compound & space group & functional & calculated band gap E$_g$ [eV] & lab value \\
\hline
CaYCdTl & F-43m & r2SCAN meta-GGA & 0.00 & - \\
AgGa$_2$O$_4$H & R-3m & HSE06 hybrid DFT & 2.93 & - \\
sulvanite Cu3VS4 & P-43m & HSE06 hybrid DFT & 2.04 & band gap 1.55 eV (powder, optical spectroscopy) \\
PbB$_2$O$_3$F$_2$ & P31m & DD-r²SCANH with spin-orbit coupling & 7.67 & - \\
RbCu$_4$Se$_3$ (rubidium copper selenide) & P4/mmm & r2SCAN meta-GGA & 0.00 & - \\
BeSiS & Pnma & r2SCAN meta-GGA & 1.31 & - \\
palladium metaarsenate (PdAs$_2$O$_6$) & P-31m & HSE06 hybrid DFT & 3.46 & - \\
AgTa(BO$_3$)$_2$ & R-3 & HSE06 hybrid DFT & 4.43 & - \\
LiAl(CN2)2 & C2/c & HSE06 hybrid DFT & 4.39 & - \\
Na$_2$PtS$_2$ (sodium platinum sulfide) & Immm & HSE06 hybrid DFT & 1.78 & - \\
AlTh$_2$SiN$_5$ & Ima2 & DD-RSH-CAM with spin-orbit coupling & 2.98 & - \\
BaTeS3 & R3c & r2SCAN meta-GGA & 1.46 & - \\